With PBE+U, we obtain for Eu2Al2GeS7 (P-421m) a lattice constant a of 9.718 Å and a cell parameter along the c axis of 6.363 Å. With DFT (PBE), we obtain for Ca5As3H (P63/mcm) (-1% (0001) biaxial strain) a cell volume per atom of 22.9 A^3/atom. With DFT (PBE), we obtain for Hg2ZnS3 (C2) a directionally averaged hole effective mass (harmonic mean) of 0.817 m₀. Calculations on scandium aluminum carbide (ScAl3C3) (P63/mmc) (+2.25% (0001) biaxial strain) with DFT-LDA (remark: without LO-TO splitting) yield a highest optical phonon frequency at Γ of 813 cm^-1. With PBE+D3(BJ), we obtain for indium telluride (InTe) (P-6m2) a cell volume per atom of 35.2 A^3/atom. Experiment gives InTe (Fm-3m) a volume of 29.22 Å³/atom (diffraction). With MACE-MPA-0 (machine-learned potential), we obtain for ruthenium niobium oxide (RuNbO4) (Cmmm) an isotropic shear modulus μ (Hill approximation) of 58.82 GPa, a Hill Young's modulus EH of 160.9 GPa, a ν (Hill average) of 0.368, a polycrystalline longitudinal elastic wave velocity vl of 6.782 km s⁻¹, a transverse elastic wave velocity in the polycrystal of 3.100 km s⁻¹ and a Debye temperature (elastic) of 458.7 K. With r2SCAN meta-GGA, we obtain for lead mercury telluride (PbHgTe2) (R-3m) a near-Fermi-level density of states (DOS, window half-width ≈ 0.2 eV) of 0.326 states/eV per atom and a Fermi velocity averaged over the Fermi surface of 6.126 10⁵ m/s. With DFT-LDA, we obtain for a sheet of LiSbSe2 (+2% biaxial strain in its plane) an E_vac − E_VBM of 5.13 eV. With DFT (PBEsol), we obtain for AgAsO2 (C2) (+1.5% uniaxial strain parallel to [001]) a lattice constant a of 9.271 Å, a b lattice parameter of 4.431 Å, a cell parameter along the c axis of 6.796 Å, a density ρ of 5.466 g/cm³, an average nearest-neighbour interatomic distance of 1.899 Å and a shortest bond length from Ag to its first coordination sphere of 2.295 Å. With DFT (PBEsol), we obtain for B2 MgAg (Pm-3m) a compression modulus of 72 GPa. Experiment gives MgAg (Pm-3m) a bulk modulus of 66 GPa. Calculations on yttrium scandium gallium nitride (YScGa2N4) (Cm) (pressure: 3 GPa) with DFT (PBE) (remark: doubtful) yield a directionally averaged hole effective mass (harmonic mean) of 0.590 m₀. Calculations on In2GaN3 (Cm) (-1% biaxial strain in the (010) plane) with DFT (PBEsol) yield an E_strained − E_unstrained of 2.476 meV/atom and a direction-averaged in-plane stress σip (positive for tension) of -2.694 GPa.